Calculated properties

We ran DFT-HSE06 on a neutral missing Zn atom (site 3 of 3) in Sr4Zn3Ga in Pmm2 (32-atom cell) and found that its density of states within about 0.4 eV of the Fermi level is 0.661 states/eV per atom.

When Ca2BiSb in R3m is calculated with DFT-PBEsol, the volume is 32.8 Å³ per atom.

When a Zn-for-Pd substitution in NbRh2Pd in P4/mmm (1 in 8) is calculated with DFT-r2SCAN, the density of states within about 0.4 eV of the Fermi level is 0.571 states/eV per atom.

We ran HISS+SOC on La2InGa in P4/mmm and found that its density of states within about 0.2 eV of the Fermi level is 0.388 states/eV per atom and its mean Fermi velocity is 5.042 10⁵ m/s.

When ZnCd5Se3Te2S in Pm is calculated with DFT (LDA), the computed band gap is 0.15 eV.

We ran DFT-r2SCAN on TiNbCAs in P-3m1 and found that its density of states within about 0.4 eV of the Fermi level is 0.273 states/eV per atom.

When Mn3Ni in I4/mmm is calculated with DFT-PBEsol (remark: doubtful), the bulk modulus is 195 GPa.

When CoNiAs (10-10) in P-62m (10.4 Å film) is calculated with SG4 (remark: doubtful: it includes the strain energy of another functional's geometry), the surface energy is 1.75 J/m².

We ran SevenNet-0 (machine-learned potential) on Co2Pt2Cu in Imm2 and found that its lowest optical phonon at the zone centre (negative if imaginary) is 45.87 cm⁻¹.

When an As-for-In substitution in chalcopyrite silver indium selenide in I-42d (1 in 8) is calculated with DFT-PBEsol, the computed widest gap near the Fermi level is 0.228 eV and the computed gap between filled and empty levels is 0.228 eV. Experimentally, undoped AgInSe2 (I-42d) has a band gap of 1.22 eV (single crystal, 295 K, optical absorption edge).

We ran DFT-HSE06 on a neutral Pb-on-Ca antisite defect in a sheet of Ca2PbBr6 (27-atom cell) and found that its computed widest gap near the Fermi level is 4.354 eV and its computed gap between filled and empty levels is 4.354 eV.

We ran DFT-PBEsol on Mg2Ga (10-10) in P-62m (18.7 Å film) and found that its surface energy is 0.73 J/m².